First-principles data

ordered In0.5Al0.5N (P3m1) by HSE06@PBE -> calculated band gap 2.05 eV; vs experiment: In0.5Al0.5N (alloy, wurtzite, P63mc): optical gap = 2.56 eV (film, sputtered on sapphire, degenerate n-type 10^20-10^21 cm-3, Burstein-Moss shifted)
InAlO3 (R-3c), on the lattice of LaAlO3 by PBE+D3(BJ) -> calculated band gap 1.47 eV
MgO, (001) in-plane biaxial strain of +2.4%, no out-of-plane cell relaxation by HSE06@PBE -> calculated band gap 6.00 eV; vs experiment: unstrained MgO (Fm-3m): band gap = 7.6 eV
NbMoS4 (P-6m2), (0001) in-plane biaxial strain of +3%, no out-of-plane cell relaxation by DFT (LDA) -> calculated band gap 0.00 eV
ScFeO3 (P4mm) by PBE+U (remark: not the ground state) -> calculated band gap 1.51 eV
Sn2S3Se, sheet, +6% uniaxial strain along a shortest lattice vector, other dimensions held by DFT-HSE06 -> calculated band gap 1.85 eV
Nb2WMoSe8 (Pmm2), +1% biaxial strain in the (010) plane by DFT-r2SCAN -> calculated band gap 0.00 eV
PtHgSe2 (C2/m) by GLLB-SC -> calculated band gap 2.07 eV
RbAgO (I4/mmm), (001) in-plane biaxial strain of -1.5%, no out-of-plane cell relaxation by HSE06@PBE -> calculated band gap 3.03 eV
Cu6SeS5 (P3m1), at 1.5 GPa by DFT-PBE -> calculated band gap 0.00 eV
tetragonal BaTiO3 (P4mm) by GW (G₀W₀@LDA) -> calculated band gap 3.41 eV; vs experiment: band gap = 3.05 eV (ceramic, 298 K)
HgBrI (P-4m2) by HSE06@PBE -> calculated band gap 1.77 eV; vs experiment: HgBrI (alloy, Cmc21): band gap = 2.7 eV (approximate absorption edge from UV-vis diffuse reflectance)
Ge3Sc2Se3Te3 (C2/m), P = 0.5 GPa by DFT-HSE06 -> calculated band gap 0.82 eV
Li2HCl (R-3m) by PBE0@PBE -> calculated band gap 5.80 eV
CO2 (P6222) by DFT-PBEsol -> calculated band gap 6.24 eV
ordered Ge0.5Si0.5O2 (Cc), (100) in-plane biaxial strain of +1% by HSE06@PBE -> calculated band gap 6.60 eV
FeC2N2S2 (P-1), +1.6% biaxial strain in the (001) plane, other dimensions held by optB88-vdW -> calculated band gap 0.27 eV; vs experiment: unstrained FeC2N2S2 (C2/m): band gap = 3.2 eV (powder, diffuse reflectance)
Sr3Sb4 (Fdd2) by HSE06@PBE -> calculated band gap 0.72 eV
tetragonal PbTiO3 (P4mm), +0.8% biaxial strain in the (001) plane by DFT-HSE06 -> calculated band gap 2.85 eV
ZnMnO3 (R-3) by DFT-PBEsol -> calculated band gap 1.47 eV
sinoite (Si2N2O), -2% [100] uniaxial strain by SCAN -> calculated band gap 5.51 eV
SnBiAuTe4, sheet by DFT-PBE -> calculated band gap 0.00 eV
Na2TaNbO6 (Fm-3m) by GW (G₀W₀@PBE) -> calculated band gap 2.86 eV
CoBr2, 2D form, uniaxial Δa/a0 = +2.4%, with a the shortest lattice vector by optB88-vdW -> calculated band gap 0.00 eV
HfGeSi2O8 (I-4m2) by DFT-HSE06 -> calculated band gap 3.29 eV
PbZrO3 (Cmcm) by DFT-PBE -> calculated band gap 2.07 eV
ordered Zr0.25Hf0.75S2, 2D form by DFT-HSE06 -> calculated band gap 2.06 eV
SrPbHf2O6 (Amm2), same cell size and shape as CaPbHf2O6 by mBJ -> calculated band gap 4.58 eV
Mg2CdZn2O5 (R3m), -3% [0001] uniaxial strain by DFT-HSE06 -> calculated band gap 2.15 eV
NbMo2ReS8 (Imm2), -0.75% biaxial strain in the (010) plane by GFN1-xTB (tight binding) -> calculated band gap 0.93 eV
ordered HgSe0.25Te0.75 (R3m), (0001) in-plane biaxial strain of -4.5% by r2SCAN+D4 -> calculated band gap 0.00 eV
TiCrCSi (R3m), -3% [0001] uniaxial strain by DFT-r2SCAN -> calculated band gap 0.00 eV